Cs₂AgAuCl₂Br₄ (I4/mmm) by GGA-PBEsol -> elastic-constant Debye temperature T_D 123.8 K
LuLi₅ (C2/m) by PET-OMAD-S (machine-learned potential) -> elastic-constant Debye temperature T_D 191.9 K
ZrInSeS (R3m) by GGA-PBEsol -> elastic-constant Debye temperature T_D 236.2 K
Nb₂MoSi (P4₂/mmc) by GGA-PBEsol -> elastic-constant Debye temperature T_D 503.3 K
TiNbSb (I4mm) by GGA-PBEsol -> elastic-constant Debye temperature T_D 406.4 K
RaAs₂O₆ (P3̄1m) by GGA-PBEsol -> elastic-constant Debye temperature T_D 406.2 K
ordered In₀.₂Ga₀.₆Al₀.₂P (Cm) by PET-OMat-S (machine-learned potential) -> elastic-constant Debye temperature T_D 398.1 K
Mg₄Ga₂BiSbN₈ (Pm) by r2SCAN meta-GGA -> elastic-constant Debye temperature T_D 499.5 K
Au₃Al₃Se₅S (Cm) by HSE06 hybrid DFT -> elastic-constant Debye temperature T_D 227.7 K
Fr₃KBr₃Cl (Amm2) by HSE06 hybrid DFT -> elastic-constant Debye temperature T_D 102.9 K
Y₆AsN₂S₂ (C2/m) by GGA-PBEsol -> elastic-constant Debye temperature T_D 419.4 K
Hf₃ZnO (Cmcm) by GGA-PBEsol -> elastic-constant Debye temperature T_D 337.6 K
Pb6Se5Te (C2/m) by GGA-PBEsol -> elastic-constant Debye temperature T_D 200.4 K
ordered Na₀.₅Li₀.₅Mg₂InSe₄ (Pm) by PET-OMAD-S (machine-learned potential) -> elastic-constant Debye temperature T_D 192.4 K
Hf₂Ta₃ (C2/m) by GGA-PBEsol -> elastic-constant Debye temperature T_D 204.8 K [experiment: Hf2Ta3 (alloy, Im-3m): Debye temperature 170.9 K (calorimetric, T^3 term of low-temperature heat capacity)]
Fr₂Na₃I₅ (C2/m) by r2SCAN meta-GGA -> elastic-constant Debye temperature T_D 108.5 K